DFT results

Calculations on RbNaPb2Br6 (P4/mmm) with revPBE+D3(BJ) yield a hole effective mass (harmonic mean over directions) of 0.117 m_0.
With MACE-MPA-0+D3(BJ) (machine-learned potential), we obtain for ordered Cd₀.₇₅Hg₀.₂₅S (P3m1) (uniaxial strain ∥ [112̄0]: -1%) a strain-induced change in total energy of 0.259 meV atom⁻¹ and a uniaxial stress (tension positive) of -0.336 GPa.
With HSE06@PBE, we obtain for Li₂PdH₄ (I4/mmm) (biaxially strained by -3% in the (001) plane) (remark: doubtful: the step to a band edge, which was taken from another method's bands, may not hold here) a calculated energy gap of 2.06 eV.
With LDA, we obtain for VO₂(B) (C2/m) a net magnetic moment μ of 0.33 μB per atom.
Calculations on LaCuOSe (P4/nmm) with PBEsol yield a calculated energy gap of 1.40 eV. In experiments on LaCuOSe (P4/nmm), the band gap is 2.8 eV (direct).
With SCAN, we obtain for ordered W₀.₅Mo₀.₅Te₂ (P6̄m2) (+3% biaxial strain in (0001), no Poisson relaxation) a hole effective mass (harmonic mean over directions) of 1.169 m_0.
Calculations on TiTa (Cmmm) (biaxially strained by +2% in the (001) plane) with SevenNet-0 (machine-learned potential) yield a wavenumber of the lowest-lying optical phonon at the Brillouin zone centre (negative if imaginary) of 60.83 cm-1.
With PBE, we obtain for B2 AlNi a volume per atom of 12.1 A^3/atom. Measurements on it find a volume of 11.96 Å³/atom (diffraction).